Compound & Space group & Case & Method & Remark & Result & measured \\
\hline
CsScTe2 & Ama2 & - & SOGGA & - & calculated smallest direct gap 1.457 eV & - \\
ordered CdS₀.₅Se₀.₅ & R3m, No. 160 & -3% isotropic strain within the (0001) plane & HSEsol & - & calculated smallest direct gap 1.393 eV & - \\
CaCs₂H₂F₂ & I4/mmm, No. 139 & - & r²SCAN & - & calculated smallest direct gap 3.947 eV & - \\
ordered Mg₀.₂₅Cd₀.₂₅Hg₀.₂₅Zn₀.₂₅Se & Pm, No. 6 & - & GW (G₀W₀@r2SCAN) & - & calculated smallest direct gap 1.661 eV & - \\
PbInScCl₆ & P312, No. 149 & using the ScInPbBr₆ cell parameters & HSE06 & - & calculated smallest direct gap 4.947 eV & - \\
beta-gallium(II) sulfide & P6₃/mmc, No. 194 & +2.25% axial strain along [0001] at fixed cross-section & AK13 & - & calculated smallest direct gap 3.159 eV & unstrained GaS (P63/mmc): smallest direct gap = 3.05 eV \\
ordered In₀.₇₅Ga₀.₂₅P₀.₅As₀.₅ & Amm2, No. 38 & sheared by +2.25% between the [100] and [010] axes & r²SCAN & - & calculated smallest direct gap 0.423 eV & - \\
LaY2O4I & P4/mmm & on the lattice of LaSb2O4I & r2SCAN+D3(BJ)-ATM & - & calculated smallest direct gap 2.248 eV & - \\
ZrCs₂Br₅I & I4mm, No. 107 & +0.8% isotropic strain within the (100) plane & HSE06 & - & calculated smallest direct gap 3.410 eV & - \\
HgLi₄N₂ & R3̄m, No. 166 & - & AM05 & - & calculated smallest direct gap 1.404 eV & - \\
Ga₆P₄AsSb & P3m1, No. 156 & - & HSE06 & - & calculated smallest direct gap 0.310 eV; hole mass (harmonic mean over directions) 0.217 m_e & - \\
AlSc₂YN₄ & R3m, No. 160 & - & optB88-vdW & - & calculated smallest direct gap 1.358 eV & - \\
MoN2 & P63/mmc & at 2.5 GPa & WC & - & calculated smallest direct gap 1.308 eV & - \\
KYS2 & P-3m1 & - & HISS & - & calculated smallest direct gap 4.593 eV & - \\
ordered GeS₀.₅Te₀.₅Se & Cm, No. 8 & - & DD-RSH-CAM & - & calculated smallest direct gap 2.108 eV & - \\
Al₂InB₂N₅ & Imm2, No. 44 & -1.5% axial strain in the [001] direction & TPSS & - & calculated smallest direct gap 2.355 eV & - \\
CaPb₄Te₅ & I4/mmm, No. 139 & - & HSE06 & - & calculated smallest direct gap 1.464 eV & - \\
ZnSr₃N₂O & P4/mmm, No. 123 & using the Ba₃ZnN₂O cell parameters & PBEsol & - & calculated smallest direct gap 0.628 eV & - \\
gallium monoxide (GaO) & Imm2, No. 44 & -0.5% axial strain in the [010] direction & r²SCAN & - & calculated smallest direct gap 2.111 eV & - \\
GeSe & P3m1 & - & LDA (VWN) & doubtful: the gap is so narrow that the bands may be crossed or inverted & calculated smallest direct gap 1.058 eV & GeSe (Pnma): smallest direct gap = 1.15 eV (single crystal, room-temperature absorption) \\
Ga₂S₂Te & Cc, No. 9 & -1.5% axial strain in the [100] direction & LDA & - & calculated smallest direct gap 1.538 eV & - \\
ordered In₀.₈Al₀.₂N & Imm2, No. 44 & -1.2% axial strain in the [010] direction & r²SCAN & - & calculated smallest direct gap 0.423 eV & - \\
BaPb3S4 & Cmmm & +0.8% uniaxial strain along [010] & HSE06 & - & calculated smallest direct gap 1.395 eV & - \\
ordered GaInTe₂.₅Se₀.₅ & Cm, No. 8 & - & HSE06+D3(BJ) & - & calculated smallest direct gap 1.150 eV; hole mass (harmonic mean over directions) 0.526 m_e & - \\
MgRaPH & P3m1, No. 156 & +0.5% isotropic strain within the (0001) plane & HSEsol & - & calculated smallest direct gap 3.012 eV; energy relative to the unstrained cell 0.357 meV/atom; mean in-plane stress, positive in tension 0.580 GPa & - \\
ZnMg₂As₂ & P3m1, No. 156 & -0.75% isotropic strain within the (0001) plane & HSE12s & - & calculated smallest direct gap 1.671 eV & - \\
InBiS₃ & P2₁/m, No. 11 & +1.6% isotropic strain within the (010) plane & r2SCAN+D4+SOC & - & calculated smallest direct gap 1.235 eV & InBiS3 (Pnma): band gap = 1.3 eV (film, 500 nm, optical absorption) \\
Al5N2P3 & R3m & - & r²SCAN & - & calculated smallest direct gap 0.268 eV & - \\
Sc2InGa2N5 & C2/m & - & optB88-vdW & - & calculated smallest direct gap 2.039 eV & - \\
Ruddlesden–Popper Ti₃Sr₄O₁₀ & - & +1% isotropic strain within the (001) plane & HSE06 & - & calculated smallest direct gap 3.637 eV & - \\
Rb2TlInBr4 & P2/m & on the lattice of K2TlInBr4 & HISS+SOC & - & calculated smallest direct gap 3.545 eV & - \\
CuRbS & I4/mmm, No. 139 & I4/mmm symmetry prior to optimization & HSE06 & - & calculated smallest direct gap 2.912 eV & - \\